Calculated properties

When a free-standing 2D crystal of monoclinic HfTaS2Se2 [P2/m, No. 10] (1 ML) is calculated with r²SCAN+D3(BJ), the E$_f$ is -1.28 eV per atom. We ran rMS-RPBEl on Zr$_2$Fe$_8$SiGe$_3$ [Amm2, No. 38] (remark: doubtful: it includes the strain energy of another functional's geometry) and found that its energy of mixing ΔE$_{mix}$ (reference states: ZrFe$_4$Si$_2$ and ZrFe$_4$Ge$_2$, both in space group P42/mnm) is -0.719 meV per atom. When Ti$_2$Co$_3$Ir [R$\bar{3}$m, No. 166] is calculated with LDA (remark: doubtful: it includes the strain energy of another functional's geometry), the energy of mixing ΔE$_{mix}$ (reference states: TiCo$_2$ and TiIr$_2$, both in space group Fd$\bar{3}$m) is -103.5 meV per atom. We ran r²SCAN-L on a neutral Ti-on-Au antisite in Ti4AuAg [P4/mmm] (24-atom cell) and found that its density of states N(E) averaged over approximately E$_F$ ± 0.4 eV is 0.887 states/eV per atom. We ran rVV10 on a neutral Ce vacancy defect in CeOsSi$_3$ [I4mm, No. 107] (25-atom cell, from the pure elements) (remark: doubtful: it includes the strain energy of another functional's geometry) and found that its defect formation enthalpy ΔH$_f$ is 4.24 eV. When CaSn$_2$Te$_3$ [P$\bar{3}$m1, No. 164] is calculated with SOGGA, the computed min. direct gap is 0.498 eV. When a SrSn$_2$Se$_3$(10$\bar{1}$0) slab [P$\bar{3}$m1, No. 164] (11.1 Å film) is calculated with HSE06, the computed E$_{gap}$ is 1.02 eV. We ran PBEsol on K$_6$O$_2$Se [P$\bar{3}$1m, No. 162] and found that its conduction-band effective mass is 0.36 m_e. When a neutral Zr-on-Sb antisite (4-fold site) in Zr$_3$Pt$_4$Sb$_4$ [I$\bar{4}$2m, No. 121] (33-atom cell, from the pure elements) is calculated with optB88-vdW (remark: doubtful: it includes the strain energy of another functional's geometry), the defect formation enthalpy ΔH$_f$ is 1.44 eV. We ran BEEF-vdW on Sc5IrPt4 [P4/mmm] (remark: doubtful: it includes the strain energy of another functional's geometry) and found that its E$_f$ is -1.16 eV per atom. As measured, undoped HgTe (F-43m) has a band gap of 0 eV (a semimetal, at an unstated temperature). We ran HSE06 on a vanadium substitutional on Hg in cinnabar-type HgTe (1 in 12) and found that its computed largest spacing between adjacent energy levels near the Fermi level is 1.093 eV, its computed E$_{LUMO}$ − E$_{HOMO}$ is 1.093 eV, its net spin magnetic moment per cell is 3 μB and its maximum local spin moment is 2.648 μB. We ran r2SCAN on the (100) surface of Co2PdNi3 [C2/m] (8.2 Å film) and found that its density of states N(E) averaged over approximately E$_F$ ± 0.2 eV is 0.997 states/eV per atom, its DOS spin polarization near E$_F$ is -68.02 % and its maximum local spin moment is 2.081 μB. We ran LAK on C substituting for P in HfRh6SiP3 [P-6] (16.7% C) and found that its density of states N(E) averaged over approximately E$_F$ ± 0.4 eV is 0.420 states/eV per atom. We ran DD-r²SCANH on a Pd substitutional on Ge in orthorhombic perovskite ZnGeO$_3$ (1 in 8) and found that its computed largest spacing between adjacent energy levels near the Fermi level is 4.317 eV and its computed E$_{LUMO}$ − E$_{HOMO}$ is 4.317 eV. When Cu$_2$ZrSe$_3$ [P2$_1$/m, No. 11] is calculated with LDA (remark: doubtful: it includes the strain energy of another functional's geometry), the E$_f$ is -0.72 eV per atom. We ran vdW-DF-cx on ScAgGe [P$\bar{6}$m2, No. 187] and found that its density of states N(E) averaged over approximately E$_F$ ± 0.2 eV is 0.282 states/eV per atom. We ran SOGGA on the (001) surface of Mg8Ga [I4/mmm] (4.4 Å film) and found that its work function Φ is 3.50 eV. We ran HSE06 on an AgSbS$_2$(001) slab [P2/c, No. 13] (16.2 Å film) and found that its electron affinity χ is 3.84 eV. We ran r2SCAN on V$_2$Ru$_3$Ir$_3$ [Pm, No. 6] and found that its density of states N(E) averaged over approximately E$_F$ ± 0.4 eV is 0.920 states/eV per atom. When the (001) surface of ZnSi2O5 [Cmcm] (14.6 Å film) is calculated with LDA, the ionisation energy is 7.61 eV. We ran EAM (force field) on Fe2CoPt3 [Cmmm] and found that its mean atomic volume is 12.8 Å3/atom. We ran r2SCAN on a neutral Pt vacancy defect (site 1 of 5) in Pt$_5$Cu$_3$ [P1, No. 1] (24-atom cell) and found that its density of states N(E) averaged over approximately E$_F$ ± 0.4 eV is 0.864 states/eV per atom. When Cs$_4$Ti$_3$S$_{14}$ [C2/c, No. 15] is calculated with TPSSh, the computed largest spacing between adjacent energy levels near the Fermi level is 2.062 eV and the computed E$_{LUMO}$ − E$_{HOMO}$ is 2.062 eV. When a Fe substitutional on Sn in ilmenite-type ZnSnO$_3$ [R$\bar{3}$, No. 148] (1 in 8) is calculated with r2SCAN, the net spin magnetic moment per cell is 4 μB and the maximum local spin moment is 3.414 μB.